Computed values

| crystal | space group | system | lab value | functional | remark | calculated band gap [eV] |
|---|---|---|---|---|---|---|
| orthorhombic GeSCl₂ | Pnna, #52 | - | - | an optimally tuned hybrid with spin-orbit coupling | - | 5.86 |
| chalcopyrite lithium aluminum ditelluride | - | - | - | HSE06 | - | 3.08 |
| monoclinic NaLaMgWO₆ | C2/m, #12 | - | - | HSE06 | - | 4.63 |
| rhombohedral Cs₂Pd(IO₃)₆ | R-3, #148 | - | - | HSE06 | - | 3.25 |
| monoclinic Ho₂C₂Se | C2/c, #15 | - | - | HSE06 | 4f levels left out | 0.00 |
| K2(N3)Br | P4/mbm | - | - | HSE06 | - | 4.99 |
| tellurobismuthite (dibismuth tritelluride) | - | - | band gap 0.13 eV (trigonal) | HSE06 | - | 0.85 |
| triclinic Sr₇CuZr₈(BO₃)₁₆ | P1, #1 | - | - | r2SCAN0 | - | 4.76 |
| Ta5MnRu6 | Immm | - | - | r2SCAN | - | 0.00 |
| Ge2Sb2Se5 | P-3m1 | - | - | G0W0 with spin-orbit coupling | - | 0.43 |
| orthorhombic CsCuZrS₃ | Cmcm, #63 | - | band gap 1.42 eV (diffuse reflectance) | DD-r2SCANH with spin-orbit coupling | - | 1.71 |
| orthorhombic LiCe₃S₆ | Cmc2₁, #36 | - | - | r2SCAN+rVV10 | - | 0.18 |
| monoclinic BIT (Bi₄Ti₃O₁₂) | Cc, #9 | - | Bi4Ti3O12 (phase not stated): band gap 3.1 eV | HSE06 | - | 3.81 |
| monoclinic bismuth tungsten oxide (Bi₂WO₆) | C2/m, #12 | - | - | an optimally tuned hybrid with spin-orbit coupling | - | 3.15 |
| CuVO3 | R3c | - | - | HSE06 | - | 1.37 |
| monoclinic MgIn₈Ga₁₆Al₆TeO₄₈ | C2, #5 | spin-unpolarized | - | r2SCANh | - | 2.62 |